HSE06@PBE gives InAl₂PAs₂ (Imm2) a calculated smallest direct gap of 2.038 eV. PBE predicts that SrZrN₂ (R3̄m) (-1.6% biaxial strain in the (0001) plane) has a calculated smallest direct gap of 0.751 eV. LDA predicts that Pb₂ZnI₆ (P3m1) (on the lattice of Pb2CdI6) has a calculated smallest direct gap of 1.667 eV. HSE06+D3(BJ) predicts that In2GaPAs2 (I-4m2) has a calculated smallest direct gap of 0.663 eV. HSE03 predicts that K₅NaS₃ (P6̄2m) has a calculated smallest direct gap of 2.083 eV. GW (G₀W₀@PBE) gives hexagonal zinc telluride (P6₃mc) a calculated smallest direct gap of 2.300 eV. Measurements on ZnTe (P63mc) find a band gap of 2.3 eV (nanostructure, micro-photoluminescence of single nanowires at room temperature). HSE06@PBE predicts that high quartz (silicon dioxide) (+1% biaxial strain in the (10-10) plane) has a calculated smallest direct gap of 7.652 eV. When unstrained SiO2 (P42/mnm) is measured, the optical gap is 8.75 eV (single crystal, 290 K, optical absorption threshold). HSE06 gives In₂BSbAs₂ (Imm2) a calculated smallest direct gap of 0.873 eV. LDA gives 8H-zinc(II) sulfide (P6₃mc) (+1.5% uniaxial strain along [0001]) a calculated smallest direct gap of 2.299 eV. As measured, unstrained ZnS (8H, P63mc) has a band gap of 3.83 eV. HSE06@PBE gives orthorhombic potassium niobium oxide a calculated smallest direct gap of 4.635 eV. GW (G₀W₀@PBE) predicts that Sc₂InN₃ (P3̄m1) has a calculated smallest direct gap of 3.125 eV. GW (G₀W₀@PBEsol) predicts that BiSbSTe₂ (R3m) has a calculated smallest direct gap of 0.700 eV. GW (G₀W₀@PBE) predicts that InGaAlAs₃ (Imm2) has a calculated smallest direct gap of 0.972 eV. HSE06+D3(BJ) gives a 2D slab of ScAsSe₂Te (on the lattice of ScSbSe2Te) a calculated smallest direct gap of 0.593 eV. HSE06 gives BaSrTi2O6 (P4/mmm) (at 3 GPa) a calculated smallest direct gap of 3.248 eV. Experimentally, BaSrTi2O6 (alloy, Pm-3m) has a smallest direct gap of 3.96 eV (film, optical transmittance). revPBE predicts that a 2D slab of ordered Sn₀.₅Ge₀.₅Te (+1% biaxial strain in its plane) has a calculated smallest direct gap of 0.838 eV. HSE06@PBE gives LaYAl₂O₆ (R32) (+1% biaxial strain in the (0001) plane) a calculated smallest direct gap of 6.752 eV. HSE06 gives MgAlPO₅ (P2₁/c) a calculated smallest direct gap of 7.058 eV. HSE06@PBE predicts that HfZrN₂O (Cm) (+3% biaxial strain in the (010) plane) has a calculated smallest direct gap of 3.208 eV. PBE0@PBE predicts that ordered W₀.₇₅Mo₀.₂₅O₃ (P4mm) (at 4 GPa) has a calculated smallest direct gap of 2.618 eV. HSE06@PBE gives MgCdAl₄O₈ (F4̄3m) a calculated smallest direct gap of 5.290 eV. PBEsol predicts that InAlO₃ (R32) (+2% biaxial strain in the (10-10) plane) has a calculated smallest direct gap of 2.609 eV. r²SCAN gives Y3Au3Sb4 (I-43d) (+1.2% biaxial strain in the (001) plane) a calculated smallest direct gap of 0.838 eV. HSE06@PBE predicts that Cs2Zn3N2Se (P6/mmm) has a calculated smallest direct gap of 1.017 eV.